We ran CAM-B3LYP on titanium(III) oxybromide (Pmmn) (r2SCAN+U+rVV10 relaxed structure) and found that its computed band gap is 5.7 eV. Measurements on it find a band gap of 1.65 eV (bulk).

We ran HSE06 hybrid DFT on tetragonal bismuth(III) oxyiodide (structure relaxed with r2SCAN+rVV10) and found that its computed band gap is 2.3 eV. Measurements on it find a band gap of 1.9 eV (tetragonal, powder, UV-vis diffuse reflectance).

We ran DFT (PBEsol) on Ba₃Gd₂P₄S₁₆ (Pbcn) and found that its computed band gap is 1.5 eV.

We ran PBE0 on PbTe₃Tl₄ (I4/mcm) and found that its computed band gap is 0.9 eV. In the lab, it shows a band gap of 0.19 eV (tetragonal, single crystal, ellipsometry / UV-vis diffuse reflectance).

We ran LAK on Rb2ZrF6 (P-3m1) and found that its computed band gap is 7.4 eV.

When CdI2-type manganous iodide is calculated with r2SCAN0, the computed band gap is 4.6 eV. In experiments on MnI2 (P-3m1), the band gap is 4.4 eV (film, 1 layer, scanning tunnelling microscopy and spectroscopy).

When BaHgS₂ (Pmc2₁) (structure relaxed with r2SCAN+rVV10) is calculated with CAM-B3LYP, the computed band gap is 4.5 eV.

When Sm2Ti2O5S2 (I4/mmm) is calculated with PBE+D3 (remark: 4f levels left out), the computed band gap is 0.8 eV. When it is measured, the band gap is 2.13 eV.